DFT results

HSE06 with spin-orbit coupling predicts that rhombohedral K$_2$CsP$_{11}$ [R32, no. 155] has a calculated band gap of 2.7 eV.

DFT-HSE06 predicts that K2ZnGeSe4 [#82] has a calculated band gap of 2.7 eV.

DFT-HSE06 predicts that KSn3SbTe5 [R3m] has a calculated band gap of 0.3 eV.

When TiSrN2 (P4/nmm) is measured, the band gap is 1.63 eV (polycrystal, optical absorption edge). DFT-HSE06 predicts that tetragonal TiSrN$_2$ [P4/nmm, no. 129] has a calculated band gap of 2.0 eV.